Simulation summary

In the lab, Si (Cmcm) shows a band gap of 1.29 eV (powder, optical absorption edge). At the HISS level, open-framework elemental silicon (Si24) shows a theoretical widest DOS gap near the Fermi level EF of 1.293 eV and a theoretical ε(lowest unoccupied) − ε(highest occupied) of 1.293 eV.

According to MS-B86bl, the neutral Ge vacancy in GaGeSb (space group P-3m1) (24-atom cell) has an electronic density of states near the Fermi level (within about 0.4 eV) of 0.276 states/eV per atom.

At the LDA level, Mg2Pb3Se3TeS (space group Imm2) shows a theoretical energy band gap of 0.66 eV.

At the r²SCAN+SOC level, a neutral interstitial H atom in SrAg4In8 (space group C2/m) (26-atom cell) shows an electronic density of states near the Fermi level (within about 0.4 eV) of 0.299 states/eV per atom.

According to r2SCAN, In4NPAs2 (space group Pmm2) has a cell parameter a of 4.083 Å, a b-axis length of 8.232 Å, a unit cell dimension c of 5.725 Å, a density of 5.645 g cm⁻³, a mean nearest-neighbor separation of 2.397 Å and a nearest-neighbor distance averaged over In atoms of 2.316 Å.

According to LDA, the (100) surface of MgAg2GeSe4 (space group I-4) (11.9 Å film) has a valence band maximum below the vacuum level of 6.06 eV.

At the r2SCAN level, SnGe4SiN8 (space group F-43m) shows a cell parameter a of 8.295 Å.

At the PBEsol+DMFT level, vanadium at the Ta position in Mn2Ta2O7 (space group C2/m) (1 in 6) (remark: not the ground state) shows a maximum PM-phase persistent d-shell moment of 4.838 μ_B and a largest equal-time local magnetic moment of any d shell of 4.854 μ_B.

At the r2SCAN level, a neutral Pt-on-Mg antisite (site 2 of 3) in Mg5Pt6Al (space group Immm) (24-atom cell) shows a mean outward displacement of first-shell atoms from the defect site of 0.000 Å and a maximum host-atom displacement of 0.093 Å.

According to r2SCAN, neutral antisite Sr on the Ba sublattice in BaSrAl4 (space group F-43m) (24-atom cell) has an electronic density of states near the Fermi level (within about 0.4 eV) of 0.474 states/eV per atom.

According to MS0, Se at the P position in a sheet of LiAlP2S6 (1 in 8) has a total magnetization of the cell of 1 μ_B and a highest spin moment of any atom of 0.345 μ_B.

At the PET-MAD-S 1.6 (machine-learned potential) level, Pb substituting for Ag in AgIn (space group P6/mmm) (1 in 18) shows a substitution energy of 1.09 eV.

According to PBEsol, Ca4ZrPd5 (space group P4/mmm) has a mean atomic volume of 20.4 Å^3/atom.

According to CAM-B3LYP, Ir substituting for Sr in Sr2SnO4 (space group P42/ncm) (1 in 8) has a theoretical ε(lowest unoccupied) − ε(highest occupied) of 4.968 eV, a total magnetization of the cell of 1 μ_B and a highest spin moment of any atom of 0.705 μ_B.

At the HSE06 level, Te at the Se position (site 1 of 3) in a sheet of gallium monoselenide (1 in 18) shows a CBM depth below vacuum of 3.29 eV.

At the HSE06 level, MgAg2SiSe4 (space group I-42m) shows a formation energy from the elements of -0.63 eV/atom.

At the MACE-MPA-0 (machine-learned potential) level, NaTeAsO5 (space group P-1) shows a mean atomic volume of 15.3 Å^3/atom.

According to WC, BaSb2Al2O7 (space group R32) has a theoretical widest DOS gap near the Fermi level EF of 3.296 eV and a theoretical ε(lowest unoccupied) − ε(highest occupied) of 3.296 eV.

According to MACE-MPA-0 (machine-learned potential), LaSc2In3 (space group P4/mmm) has a mean atomic volume of 25.3 Å^3/atom.

According to HSE06, the (10-10) surface of SrPtAl2 (space group R-3m) (9.9 Å film) has an electronic density of states near the Fermi level (within about 0.2 eV) of 0.429 states/eV per atom.

At the PBEsol level, Hf8InGaAl2N4 (space group Imm2) shows a formation energy from the elements of -1.21 eV/atom.

According to PET-MAD-S 1.6 (machine-learned potential), Pd2Sn2Te7Se (space group P1) has a mean atomic volume of 29.8 Å^3/atom.

According to r2SCAN, the (001) surface of IrAl2 (space group Cmcm) (12.4 Å film) has a theoretical energy band gap of 0.00 eV.

According to mBEEF, Ga substituting for Si in Fe6AlSi (space group P4/mmm) (1 in 4) (remark: doubtful: it includes the strain energy of another functional's geometry) has a substitution energy of 0.15 eV.

At the rev-vdW-DF2 level, the (11-20) surface of In2CoNiSb2 (space group R3m) (8.7 Å film) (remark: doubtful: it includes the strain energy of another functional's geometry) shows a surface energy of 0.86 J m-2.

According to r2SCAN, Sc3ZnS (space group Cmcm) has a mean atomic volume of 20.0 Å^3/atom.

At the MACE-MPA-0 (machine-learned potential) level, the (101) surface of Y3RuNi2 (space group P4/mmm) (12.7 Å film) shows a surface energy of 1.39 J m-2.

According to PET-OMat-S (machine-learned potential), Ga at the Si position in ScZr4TiSi4 (space group P4/m) (1 in 16) has a substitution energy of 0.81 eV.

At the r2SCAN level, Zn at the Cu position (site 2 of 3) in Ag3Cu3P2S8 (space group P1) (1 in 6) shows a cell parameter a of 6.406 Å, a b-axis length of 6.335 Å, a unit cell dimension c of 7.698 Å, a mean dopant-site bond length (CN = 4) of 2.347 Å and a change in cell volume per atom of 1.729 %.

At the MACE-MPA-0 (machine-learned potential) level, Si substituting for Ge (5-fold site) in CaPdPtGe2 (space group Cmme) (1 in 12) shows a substitution energy of -0.33 eV.

At the PET-OMat-S (machine-learned potential) level, SrV2O6 (space group C2/c) shows a bulk modulus B of 29 GPa.

At the optB88-vdW level, the (100) surface of MgLaRhGe2 (space group I-4m2) (8.3 Å film) shows a theoretical energy band gap of 0.00 eV.